Compound  Space group  System  Functional  Work function [eV]  measured
La2IrGa10  I4/mmm  (116) surface, ending in Ga over 3 Ga  r2SCAN meta-GGA  4.15  -
Ba₂Pd₃AuSb₄  P4̄m2, no. 115  (100) surface, BaPdAuSb₂-terminated, with BaPd₂Sb₂ beneath  r2SCAN+rVV10  3.89  -
sudburyite (palladium antimonide)  P6₃/mmc, no. 194  (101̄1) surface, terminated by half a plane of Pd, with Sb beneath  r2SCAN meta-GGA  4.71  -
Mg₃ZnIn₂  P4/mmm, no. 123  (103) surface, Mg-terminated, with In beneath  r2SCAN meta-GGA  3.84  -
PrCuCd  P6̄2m, no. 189  (101̄0) surface, terminated by half a plane of Cd, with PrCuCd beneath  r2SCAN meta-GGA  3.53  -
bcc sodium  -  (100) surface, Na-terminated, with Na beneath  r2SCAN meta-GGA  2.66  Na (Im-3m): work function = 2.75 eV
BaAu₅  P6/mmm, no. 191  (112̄1) surface, Au-terminated, with BaAu₄ beneath  r2SCAN meta-GGA  3.81  -
diiron boride  Fddd, no. 70  (111) surface, Fe-terminated, with 2 Fe beneath  r2SCAN meta-GGA  3.79  Fe2B (I4/mcm): work function = 3.3 eV
ScAu₂  I4/mmm, no. 139  (101) surface, Au-terminated, with Au beneath  r2SCAN meta-GGA  4.43  -
Mg₆In₅Sn  Immm, no. 71  (123) surface, Mg₆In₅Sn-terminated, with Mg₆In₅Sn beneath  r2SCAN meta-GGA  3.83  -
NbBe₂  Fd3̄m, no. 227  (100) surface, Nb-terminated, with 2 Be beneath  r2SCAN meta-GGA  3.31  -
Ba2PdP3  P21/c  (010) surface, ending in P over PdP2  r2SCAN+rVV10  4.03  -
CaMo₆S₈  R3̄, no. 148  (112̄0) surface, S-terminated, with S beneath  r2SCAN meta-GGA  5.28  -
YAu2GaAl  P4/nmm  (001) surface, ending in half a plane of Au over Ga  r2SCAN meta-GGA  4.40  -
NbSi  Cmcm, no. 63  (010) surface, Nb-terminated, with Si beneath  r2SCAN meta-GGA  4.30  -
VNiGe  Pnma  (001) surface, ending in V over Ge  r2SCAN meta-GGA  4.14  -